First-principles data

compound & space group & system & method & remark & result & expt. \\
\hline
potassium thorium chloride K2ThCl6 & C2/c, No. 15 & - & r2SCAN+rVV10 & - & maximum phonon frequency ω_max at the Gamma point (no NAC) 294 cm-1; Raman shift of the most intense peak 281 cm-1; Raman scattering efficiency of the strongest peak above 50 cm⁻¹ 93.4 10⁻⁹ per cm and steradian; strongest-peak-to-total Raman area ratio A_peak/A_total 42 %; combined scattering efficiency of all Raman peaks above 50 cm⁻¹ (longitudinal optical phonons omitted) 222.8 10⁻⁹ per cm and steradian & - \\
In2CuPSe2 & I-4m2, No. 119 & - & DFT-r2SCAN & - & shear elastic modulus 26 GPa; elastic modulus 70 GPa & - \\
magnesium osmium technetium oxide Mg2OsTcO6 & R3, No. 146 & - & DFT-r2SCAN & - & calculated band-gap energy 0.00 eV & - \\
Co2Mn7N9 & C2/m & - & r2SCAN, harmonic & - & lowest zone-center optical phonon frequency from r2SCAN (imaginary modes shown as negative) 119 cm-1; r2SCAN wavenumber of the highest optical mode at Γ excluding the non-analytical term 491 cm-1; lowest r2SCAN vibrational frequency among modes that double the unit cell (negative for an imaginary mode) 64 cm-1; r2SCAN most negative phonon frequency (0 if no imaginary modes) 0 cm-1; maximum phonon frequency (r2SCAN) 543 cm-1; average phonon frequency (r2SCAN) 323 cm-1 & - \\
(102) ZnGeTe2 surface & I-42d, No. 122 & - & DFT-r2SCAN & - & E_surf 0.11 J/m^2 & - \\
BiV2SbO8 & C2 & - & DFT-r2SCAN & - & mean atomic volume 16.1 A^3/atom & - \\
Mn2FeO3 & I-4m2 & start: HSE06 & DFT (HSE06) & - & E_g (HSE06 starting point for G₀W₀) 0.87 eV & - \\
MgCrIrS4 & Imma & - & DFT-r2SCAN & - & largest local moment 2.77 Bohr magnetons; spontaneous magnetization 0.00 T; energy by which FM order is favored over the best competing order -9 meV per magnetic atom & - \\
GaGeSe & R-3m & - & HSE06 with spin-orbit coupling where it matters & - & electron band mass 0.12 m0 & - \\
lanthanum iridium oxide La4Ir6O19 & I23, No. 197 & - & DFT-HSE06 & - & calculated band-gap energy 0.74 eV & - \\
TeSeO4 & Ima2, No. 46 & - & DFT-HSE06 & - & mean atomic volume 16.2 A^3/atom & TeSeO4 (P1): volume 15.14 Å³/atom (diffraction) \\
Y3CH & C2/m & - & DFT-r2SCAN & the magnetic order is undecided & largest local moment 0.12 Bohr magnetons; spontaneous magnetization 0.14 T; abs((N_↑ − N_↓)/(N_↑ + N_↓)) at E_F 3 % & - \\